r²SCAN predicts that the neutral point defect V(As) (site 3 of 4) in BeAs2 (space group No. 14) (48-atom cell) has a total magnetization of the cell of 1 Bohr magnetons and a maximum local spin moment of 0.252 Bohr magnetons.

PBEsol gives CoNbGe2(100) (space group No. 129) (12.9 Å film) a density of states N(E) averaged over approximately E_F ± 0.2 eV of 0.631 states/eV per atom.

r²SCAN gives the (10-10) surface of Sc2SiTe (space group R-3m) (3.4 Å film) a density of states N(E) averaged over approximately E_F ± 0.2 eV of 0.493 states/eV per atom.

SevenNet-l3i5 (machine-learned potential) gives SbP5 (space group No. 11) a lowest zone-centre optic mode frequency (negative when imaginary) of 48.44 cm^-1.

PBEsol predicts that SrAg2GaSi(100) (space group No. 107) (8.9 Å film) has a ⟨d_NN⟩ of 2.615 Å, a z_max − z_min of the slab's atomic positions of 6.817 Å and a minimum interatomic distance of 2.393 Å.

r2SCAN+rVV10 gives a neutral Al-on-Ga antisite (site 1 of 2) in InGa2Al5P8 (space group Pm) (32-atom cell) a computed largest spacing between adjacent energy levels near the Fermi level of 1.862 eV and a computed ε(lowest unoccupied) − ε(highest occupied) of 1.862 eV.

PBEsol predicts that RuAgO4 (space group No. 15) has a density of states N(E) averaged over approximately E_F ± 0.4 eV of 0.499 states/eV per atom.

BEEF-vdW gives the point defect Nb(Sc) in ScCuGa2 (space group No. 123) (1 in 8) a density of states N(E) averaged over approximately E_F ± 0.4 eV of 0.472 states/eV per atom.

PBEsol predicts that Ti2RuAl3(10-10) (space group No. 194) (4.4 Å film) has an E_vac − E_F of 3.9 eV.

r²SCAN gives Hg2ZnS3(010) (space group No. 36) (10.5 Å film) an ionization potential of 5.9 eV.

MACE-MPA-0 (machine-learned potential) gives Sc2Nb2Fe2SiGe3 (space group No. 8) a polycrystalline shear modulus in the Voigt-Reuss-Hill approximation of 67.22 GPa, an E_VRH of 172.4 GPa, a highest phonon frequency at q = 0 for the cell used in the calculation of 397.7 cm^-1, a mixing enthalpy with respect to C2/m ScNbFeSi2 and C2/m ScNbFeGe2 of -28.31 meV/atom, a Poisson's ratio ν_H in the Hill approximation of 0.283 and a polycrystalline longitudinal elastic wave velocity v_l of 5.807 km/s.

PBEsol+DMFT predicts that Hf2MoPd(110) (space group No. 225) (11.5 Å film) has a maximum dynamically screened moment of a d shell in the paramagnetic state of 0.260 Bohr magnetons, a maximum equal-time d-shell moment of 1.792 Bohr magnetons and a quasi-particle mass in units of the bare band mass of 1.083.

rVV10 gives the point defect S(Te) (site 4 of 4) in Mo3VSe4Te4 (space group No. 156) (25% S) (remark: doubtful: the moment doesn't fit the electron count, so bands are partly filled on this k-mesh) a density of states N(E) averaged over approximately E_F ± 0.4 eV of 0.247 states/eV per atom, a spin polarisation of the electronic states near the Fermi level of -14.55 %, a total magnetization of the cell of 0.865 Bohr magnetons and a maximum local spin moment of 0.824 Bohr magnetons.

PBEsol gives Fe substituting for Mo in Ti3MoRuCo (space group P4mm) (1 in 4) a density of states N(E) averaged over approximately E_F ± 0.4 eV of 0.707 states/eV per atom.

PBEsol predicts that a slab model of the (001) surface of LaSi (about 12 Å thick, with Y for the outermost La) has a ⟨d_NN⟩ of 2.754 Å, a z_max − z_min of the atomic positions of 9.887 Å and a nearest-neighbour distance from a substitution site to the rest of the slab of 2.880 Å.

r²SCAN gives Co substituting for Ir in Ir2NiGa (space group Fm-3m) (1 in 16) a density of states N(E) averaged over approximately E_F ± 0.4 eV of 0.588 states/eV per atom, a spin polarisation of the electronic states near the Fermi level of -48.31 %, a total magnetization of the cell of 16.02 Bohr magnetons and a maximum local spin moment of 1.816 Bohr magnetons.

HISS+SOC gives a nanosheet of CaBiBS4 (space group No. 12) (2 layers) a conduction band minimum below the vacuum level of 3.9 eV.

PBEsol predicts that tetragonal zircon BiVO4 (space group I41/amd) has an a-axis lattice constant of 7.304 Å and a c lattice constant of 6.405 Å. In experiments on it, a = 7.3, c = 6.457 Å (powder).

HSE06 predicts that the neutral point defect Au(Ag) (next to 6 Ag and 6 In) in Au3Ag5In4 (space group No. 156) (48-atom cell) has a density of states N(E) averaged over approximately E_F ± 0.4 eV of 0.248 states/eV per atom.

BEEF-vdW gives D019 Ti3In (space group P63/mmc) a density of states N(E) averaged over approximately E_F ± 0.4 eV of 1.322 states/eV per atom.

HSE06 gives SrCuMnGe2(100) (space group No. 119) (4.2 Å film) a computed VBM–CBM gap of 0.0 eV.

PBEsol predicts that FrKCl2 (space group No. 166) (remark: doubtful) has a directional harmonic mean hole mass ⟨1/m_h*⟩⁻¹ of 1.474 m₀.

vdW-DF3-opt2 gives LaNiGe2(110) (space group No. 62) (9.0 Å film) an E_vac − E_F of 3.9 eV.

r²SCAN predicts that Ga14Se7Bi2Te12 (space group No. 1) (close pair) (remark: doubtful) has a pair interaction energy (negative = attractive) of -0.457 eV.